Simulation summary

formula; symmetry; system; theory; remark; result; observed
LaZnTl; P63/mmc; -; r2SCAN, with independent particles; -; "film's extinction coefficient k at 365 nm 2.24; film's refractive index n at 365 nm 2.66"; -
Ba2GeTe2S2; P21/m; -; HSE06; -; calculated least direct gap 1.78 eV; -
brownmillerite In2Sr2O5(0 1 0) slab; -; -; r²SCAN; -; surface energy 1.13 J/m²; -
hafnium silver nitride Hf2AgN; Cmcm; -; HSE06; -; calculated band gap 0.00 eV; -
Au3Cd; Pm-3m; (221) surface; r²SCAN; perhaps lowered by a distortion; surface energy 0.84 J/m²; -
Hf2ON; R-3m; -; optB86b-vdW; -; formation energy -2.12 eV per atom; -
scandium cobalt nickel silicide ScCoNiSi3; I4/mmm; -; r²SCAN; -; magnetic moment 0.00 μB per atom; -
Y5Ge2O12; C2/m; -; r²SCAN; -; bulk modulus 168 GPa; -
HfSe2 (hafnium diselenide); P-3m1; -; strained cells' levels (r2SCAN, without spin-orbit coupling); -; holes' deformation potential 3.1 eV; -
Al2Mo3GeSi3; I4mm; -; r2SCAN+rVV10, from the optical spectrum; -; plasma energy of the free electrons 3.26 eV; -
SrBi2O6; P-31m; -; HSEsol; -; volume 15.5 Å³ per atom; volume 15.77 Å³/atom (diffraction)
TeSe2(0001) slab; P-3m1; -; r2SCAN+rVV10; -; ionization energy 5.69 eV; -
SiTeS; P21/c; -; r²SCAN; -; volume 31.3 Å³ per atom; -
sodium barium boride NaBaB12; Fm-3m; -; r²SCAN; -; "least plasma energy over polarisations 3.62 eV; ratio of the second-greatest to the greatest of the three principal plasma energies 1; share of sunlight that a flat surface absorbs 63 %; transmittance of daylight through a film 10 nm thick 90 %; plasmonic quality −ε1/ε2 at 633 nm 0.00; reflectance at 633 nm 8 %"; -
MgGa2H2F6; C2/m; -; HSE06; -; calculated least direct gap 6.76 eV; -
FeAl2O4; Fd-3m; (331) surface; r²SCAN; may be polar; surface energy 1.81 J/m²; -